{"compound": "Mg3Ni2O6", "space_group": "R-3c", "method": "r2SCAN", "maximum site-projected spin moment [Bohr magnetons]": 1.620}
{"compound": "Li₂Co₃SbO₈", "space_group": "R-3m", "method": "r2SCAN", "magnetic moment [μB per atom]": 0.00}
{"compound": "NiPdSi", "space_group": "F-43m", "method": "PBEsol", "ΔEf [eV/atom]": -0.44}
{"compound": "ZnSnPbCl₆", "space_group": "P312", "system": "fixed CdSnPbCl₆ cell", "method": "PBEsol", "remark": "doubtful", "reciprocal of the direction-averaged inverse hole effective mass [m0]": 0.706}
{"compound": "MoVS₂Se₂", "space_group": "P3m1", "system": "-2.4% equibiaxial strain in (0001)", "method": "PBE+D3(BJ)", "magnetic moment [μB per atom]": 0.13}
{"compound": "TaS2", "system": "sheet, +1% biaxial strain in its plane", "method": "PBEsol", "work function [eV]": 6.00}
{"compound": "Fe2AsI", "system": "sheet, +1% uniaxial strain in its plane, at right angles to a shortest lattice vector", "method": "HSE06", "remark": "doubtful: this k-mesh is coarse for a metal", "work function [eV]": 5.33}
{"compound": "CdZn3Se3Te", "space_group": "Pmm2", "system": "+5.4% shear strain between [010] and [100]", "method": "PBE0@PBE", "computed band gap [eV]": 2.25}
{"compound": "Zn₄GeSi₃N₈", "space_group": "P-4", "system": "+0.8% equibiaxial strain in (110)", "method": "LDA", "CBM effective mass [m0]": 0.31}
{"compound": "rock-salt HfN", "space_group": "Fm-3m", "system": "at 8 GPa", "method": "PBEsol", "average volume per atom [Å³/atom]": 11.1, "measured": "HfN (Fm-3m) at ambient pressure: volume = 11.53 Å³/atom (diffraction)"}
{"compound": "Cs₄As₃Cl₃", "space_group": "Cm", "method": "PBEsol", "mass density [g/cm3]": 3.553, "mean nearest-neighbor separation [Å]": 3.024, "lattice parameter along the a axis [Å]": 10.25, "lattice parameter b [Å]": 8.827, "c [Å]": 9.439, "lattice angle β of the conventional cell [deg]": 109.3}
{"compound": "GaAl₂As₃", "space_group": "Imm2", "method": "LDA", "reciprocal of the direction-averaged inverse hole effective mass [m0]": 0.186}